Computed values

We ran DFT-PBEsol on BaSrW₂O₈ in I4̄, no. 82 and found that its a-axis length is 5.522 angstrom, its c is 12.20 angstrom, its D_calc is 6.435 g cm⁻³, its nearest-neighbor distance averaged over all atoms is 1.936 angstrom, its shortest O–X distance (X in the first shell) is 1.794 angstrom and its d_max from O to its first coordination shell is 1.796 angstrom.

When high quartz (SiO₂) is calculated with PBE+D3(BJ) (remark: doubtful: it includes the strain energy of another functional's geometry), the energy relative to the P3221 phase is 10.43 meV/atom.

We ran DFT-PBEsol on ordered Sn₀.₅Si₀.₅O₂ in Cmmm, no. 65 (constrained to the TiSiO₄ lattice) and found that its theoretical E_g (direct) is 3.080 eV.

When NbWS2Se2 in P3m1 (-1.6% biaxial strain in the (0001) plane) is calculated with PBE+D3(BJ), the (0001) out-of-plane strain is 0.452 %.

We ran DFT-PBE on ordered Ge₀.₂₅Si₀.₇₅ in C2/m, no. 12 (+0.75% strain applied along the [100] axis) and found that its a-axis length is 13.10 angstrom, its b-axis lattice constant is 3.917 angstrom, its c is 6.775 angstrom, its D_calc is 3.047 g cm⁻³, its nearest-neighbor distance averaged over all atoms is 2.390 angstrom and its shortest Ge–X distance (X in the first shell) is 2.414 angstrom.

We ran SevenNet-l3i5 (machine-learned potential) on V4TiCN4 in P3m1 and found that its mean atomic volume is 9 A^3/atom.

We ran PET-MAD-S 1.6 (machine-learned potential) on Pd6AlBi in P4/mmm (-1% uniaxial strain along [001]) and found that its strain energy is 0.525 meV/atom and its stress along the uniaxial loading direction (positive for tension) is -1.063 GPa.

We ran DFT (LDA) on MgOsO₃ in R3̄, no. 148 and found that its magnetization M is 0.0 μB per atom.

We ran DFT-PBE on LiPb₂O₆I in Fm3̄m, no. 225 ((111) in-plane biaxial strain of +1.5%) and found that its mean atomic volume is 13 A^3/atom.

When Ga5AlP5As in Cm is calculated with DFT-PBE, the mean atomic volume is 22 A^3/atom.

We ran DFT-PBEsol on antipolar orthorhombic HfO₂ ((100) in-plane biaxial strain of +0.8%) and found that its a-axis length is 5.098 angstrom, its b-axis lattice constant is 5.291 angstrom, its c is 10.15 angstrom, its D_calc is 10.21 g cm⁻³, its nearest-neighbor distance averaged over all atoms is 2.089 angstrom and its shortest O–X distance (X in the first shell) is 2.047 angstrom. As measured, HfO2 (Pbca) has a = 5.06, b = 10.017, c = 5.228 Å (diffraction, on the paper's own axes). As measured, unstrained HfO2 (phase not stated) has a density of 10.108 g/cm³ (X-ray diffraction).

When KCaZrTaO6 in F-43m (at 6 GPa) is calculated with HSE06@PBE, the theoretical energy gap is 4.7 eV.

When WMoGe₂Si₂ in Cm, no. 8 ((010) in-plane biaxial strain of -1%) is calculated with DFT-PBE, the mean atomic volume is 14 A^3/atom.

We ran DFT-r2SCAN on Li2MgSn in P4/mmm and found that its density of states within about 0.2 eV of the Fermi energy is 0.243 states/eV per atom.

We ran PET-OMAD-S+D3(BJ) (machine-learned potential) on WSSe in P3m1, no. 156 and found that its mean atomic volume is 18 A^3/atom.

When W₆CoCu in Pm3̄, no. 200 is calculated with DFT-PBEsol, the theoretical energy gap is 0.0 eV.